We ran PET-MAD-S 1.6 (machine-learned potential) on Ta5N6 [P63/mcm] (-1% biaxial strain in the (0001) plane) and found that its strain energy per atom is 3.519 meV per atom and its average in-plane normal stress (+ tensile, − compressive) is -5.177 GPa.
We ran PBEsol on KScTi2O6 [Amm2, no. 38] (remark: doubtful) and found that its electron effective mass is 1.81 m_0.
When a nanosheet of WSe2 is calculated with PBE, the ionization potential is 5.09 eV.
We ran PET-OMat-S (machine-learned potential) on ZrCuPb2 [P4/nmm, no. 129] and found that its elastic tensor component C44 is 2.96 GPa, its VRH Poisson's ratio is 0.418, its vL (polycrystal) is 2.972 km s⁻¹, its shear sound speed (polycrystalline) is 1.114 km s⁻¹ and its Debye temperature from elastic constants is 134.1 K.
When Sn2HfRuO6 [I4/m, no. 87] is calculated with PBEsol, the E_f is -1.78 eV per atom.
When ScInN2 [C2/m, no. 12] (+4.5% (001) biaxial strain) is calculated with r²SCAN, the length of lattice vector a is 17.58 angstrom, the unit cell dimension b is 3.392 angstrom, the unit-cell parameter c is 5.518 angstrom, the mass density is 6.105 g/cm³, the mean nearest-neighbour distance is 2.226 angstrom and the shortest In nearest-neighbour distance is 2.220 angstrom.
We ran PBEsol on CaF2-type CoSi2 (-0.5% (001) biaxial strain) and found that its mass density is 5.080 g/cm³, its mean nearest-neighbour distance is 2.303 angstrom, its shortest Co nearest-neighbour distance is 2.303 angstrom, its maximum first-shell Co–neighbour separation r_max is 2.303 angstrom and its relative change in the (001) interplanar spacing is 0.607 %. As measured, unstrained CoSi2 (cubic, Fm-3m) has a density of 4.9 g/cm³ (298 K).
We ran PBE on SnZn2O3 [P3m1, no. 156] and found that its mass density is 5.665 g/cm³, its mean nearest-neighbour distance is 2.052 angstrom, its length of lattice vector a is 3.348 angstrom, its unit-cell parameter c is 17.96 angstrom and its mean distance d_avg of the 4 nearest atoms from the Sn site is 2.368 angstrom.
When ScIn3O6 [R32, no. 155] (R32 site ordering, fraction of unlike pairs = 50%) is calculated with TPSS, the electron effective mass is 0.24 m_0.
We ran PBE+D3(BJ) on TiReSe4 [P-6m2, no. 187] and found that its electronic DOS in a window of about ±0.2 eV centered on the Fermi energy is 0.636 states/eV per atom, its near-EF spin polarization is 30.29 % and its maximum spin magnetic moment on a single atom is 0.395 Bohr magnetons.
We ran MACE-MPA-0 (machine-learned potential) on Zr2V3W4Mo [Cmm2] and found that its frequency of the lowest Γ-point optical mode (negative values denote imaginary frequencies) is 28.10 1/cm.
We ran HSE06@PBE on MgZnO2 [P-4m2, no. 115] (at p = 8 GPa) and found that its theoretical bandgap is 3.96 eV. In experiments on MgZnO2 (alloy, P63mc), the band gap is 4.5 eV (film).
When AlN ([0001] axis strained uniaxially by +1%) is calculated with PBE0, the theoretical bandgap is 6.27 eV. As measured, unstrained AlN (wurtzite, P63mc) has a band gap of 6.2 eV (298 K).
We ran LDA on Sc2V2GeSi [P4mm, no. 99] ([100] axis strained uniaxially by +2%) and found that its electronic DOS in a window of about ±0.2 eV centered on the Fermi energy is 1.085 states/eV per atom and its maximum spin magnetic moment on a single atom is 0.000 Bohr magnetons.
We ran PET-OMat-S (machine-learned potential) on double perovskite Ca2TiSiO6 ([001] axis strained uniaxially by +2.4%) and found that its atomic volume is 10.6 Å³ per atom. As measured, unstrained Ca2TiSiO6 (Fm-3m) has a volume of 10.17 Å³/atom (diffraction).
We ran GW (G₀W₀@PBE) on rock salt BaO [Fm-3m, no. 225] and found that its theoretical bandgap is 3.39 eV. As measured, it has a band gap of 3.8 eV (cubic, 300 K).